Simulation summary

MgCdZn3S5 (R3m, No. 160)
functional: HSE06 hybrid DFT
calculated E_gap: 2.90 eV

TaRu5 (P-62m, No. 189)
functional: r2SCAN meta-GGA
calculated E_gap: 0.00 eV

cubic pyrochlore calcium pyrotantalate
functional: HSE06 hybrid DFT
calculated E_gap: 3.77 eV

Hf2PbN (P6_3/mmc, No. 194)
functional: r2SCAN meta-GGA
calculated E_gap: 0.00 eV

ScInGaN3 (P3m1, No. 156), external pressure of 6 GPa
functional: WC
calculated E_gap: 1.61 eV

PtFe2Ni (R-3m, No. 166)
functional: HSE03
calculated E_gap: 0.00 eV

HgBe2ZnS2Se2 (Cmm2, No. 35)
functional: r2SCAN meta-GGA
calculated E_gap: 1.74 eV

silicon monophosphide (SiP) (P-3m1, No. 164), +2% biaxial (0001) strain at constant perpendicular cell length
functional: HSE06+D3(BJ)
calculated E_gap: 1.04 eV
expt.: unstrained SiP (Cmc21): band gap 1.71 eV

Rb2SrSnS4 (I-42m, No. 121), with the lattice vectors of K2SrSnS4
functional: HSE06 hybrid DFT
calculated E_gap: 3.48 eV

TiPtSi (F-43m)
functional: DD-r2SCANH
calculated E_gap: 1.40 eV

In4NP2As (P-4m2, No. 115)
functional: HSE06 hybrid DFT
calculated E_gap: 0.37 eV

Sc3CoAu2 (P4/mmm, No. 123)
functional: HSE06 hybrid DFT
calculated E_gap: 0.00 eV

zinc tin nitride (ZnSnN2) (R-3m, No. 166)
functional: DD-RSH-CAM
calculated E_gap: 1.94 eV

Sn4SSe2Te (Cmmm, No. 65)
functional: HISS
calculated E_gap: 0.00 eV

RbCrTeS (Cm, No. 8)
functional: HSE06 hybrid DFT
calculated E_gap: 1.40 eV

Na2InGaSe4 (I-4, No. 82)
functional: DFT (PBEsol)
calculated E_gap: 1.56 eV

ordered Cd0.5Zn0.5S (R3m, No. 160), ε_[0001] = -1.6%, uniaxial
functional: HSE06 hybrid DFT
calculated E_gap: 2.51 eV

LaGaOSe2 (Pbcm)
functional: r2SCAN+D3(BJ)-ATM
calculated E_gap: 1.92 eV

CaLaIn4 (Imm2, No. 44), ε_[100] = -1%, uniaxial
functional: HSE06 hybrid DFT
calculated E_gap: 0.00 eV

BaZn2Bi2 (Fmmm, No. 69)
functional: HSEsol
calculated E_gap: 0.00 eV

CdInBiSe (R3m, No. 160)
functional: HSE06 hybrid DFT
calculated E_gap: 0.00 eV

ordered Cs0.25Rb0.75I2 (Cm, No. 8)
functional: HSE06 hybrid DFT
calculated E_gap: 1.69 eV

ordered In0.5Ga0.5N (P3m1, No. 156), ε_[0001] = -2%, uniaxial
functional: HSE06 hybrid DFT
calculated E_gap: 1.59 eV
expt.: In0.5Ga0.5N (alloy, wurtzite, P63mc): band gap 1.75 eV (film, 295 K, optical absorption)

MnPdPt2O6 (Cmmm, No. 65)
functional: PBEsol+DMFT
remark: not the ground state
calculated E_gap: 1.14 eV

La2Rh3Ge (R-3m, No. 166), (0001) in-plane biaxial strain of -3%
functional: DFT (PBEsol)
calculated E_gap: 0.00 eV

AlB2N3 (I-4m2, No. 119)
functional: HSE06 hybrid DFT
calculated E_gap: 4.58 eV

MgGeSb2O8 (C2/m)
functional: r2SCAN+rVV10
calculated E_gap: 1.37 eV

Pd3In2 (I4/mmm), on the lattice of Pd3Al2
functional: vdW-DF-C09
calculated E_gap: 0.00 eV

In3Al2AsN2P2 (Cm, No. 8)
functional: HSE06 hybrid DFT
calculated E_gap: 0.00 eV

Cs2LiTlCl6 (Fm-3m, No. 225), +1.5% biaxial (001) strain at constant perpendicular cell length
functional: HSE06 hybrid DFT
calculated E_gap: 2.81 eV

Nb4RuMo3 (P4/mmm)
functional: HISS
calculated E_gap: 0.00 eV

Ga7P3As2Sb2 (R3m), +1.2% shear strain between [11-20] and [0001]
functional: HSE06 hybrid DFT
calculated E_gap: 0.31 eV